DFT results

In4Al4P4Sb3As (R3m, rhombohedral), -1% (0001) biaxial strain; PET-MAD-S 1.6 (machine-learned potential) (remark: without LO-TO splitting); top optical phonon 418 cm-1
YInB2N4 (Cm, monoclinic); r2SCAN+rVV10 (remark: without LO-TO splitting); top optical phonon 1277 cm-1
ZrTiSiGe (Pm, monoclinic); PET-OMAD-S (machine-learned potential) (remark: without LO-TO splitting); top optical phonon 346 cm-1
Cd3PAs (P-6m2, hexagonal); SevenNet-l3i5 (machine-learned potential) (remark: without LO-TO splitting); top optical phonon 268 cm-1
Ge3C (P-4m2); PET-OMAD-S (machine-learned potential) (remark: without LO-TO splitting); top optical phonon 562 cm-1
Zn2AsI (R3m, rhombohedral); PBE+D3(BJ) (remark: without LO-TO splitting); top optical phonon 261 cm-1
KNaGeF6 (F-43m); PBE (remark: without LO-TO splitting); top optical phonon 602 cm-1
LuRu2Si2 (I4/mmm, tetragonal); SevenNet-0 (machine-learned potential) (remark: without LO-TO splitting); top optical phonon 394 cm-1
bismuth tellurochloride (BiTeCl) (P63mc, hexagonal), +3% (0001) biaxial strain; PBE+D3(BJ) (remark: without LO-TO splitting); top optical phonon 183 cm-1
cubic perovskite STO, -1% [001] uniaxial strain; PBEsol (remark: without LO-TO splitting); top optical phonon 554 cm-1; vs measured: unstrained SrTiO3 (cubic perovskite, Pm-3m): highest zone-centre phonon 546 cm⁻¹ (earlier experimental reports)
1T-platinum disulfide (P-3m1, trigonal), in the PtSe2 lattice; PBE+D3(BJ) (remark: without LO-TO splitting); top optical phonon 302 cm-1; vs measured: PtS2 (P-3m1): highest zone-centre phonon 343 cm⁻¹ (film, Raman)
Sn3S5Se (P3m1, trigonal); SevenNet-l3i5+D3(BJ) (machine-learned potential) (remark: without LO-TO splitting); top optical phonon 331 cm-1
BP (P63/mmc); r2SCAN+rVV10 (remark: without LO-TO splitting); top optical phonon 984 cm-1; vs measured: BP (zinc blende, F-43m): highest zone-centre phonon 794 cm⁻¹ (300 K, Raman scattering)
lutetium oxyiodide (LuOI) (P4/nmm, tetragonal), -1% (001) biaxial strain; PBE+D3(BJ) (remark: without LO-TO splitting); top optical phonon 549 cm-1
Co2Ag3Ru (P2/m); PET-OMat-S (machine-learned potential) (remark: without LO-TO splitting); top optical phonon 225 cm-1
ZrSi2C2Sn (P3m1, trigonal); PET-OMAD-S (machine-learned potential) (remark: without LO-TO splitting); top optical phonon 860 cm-1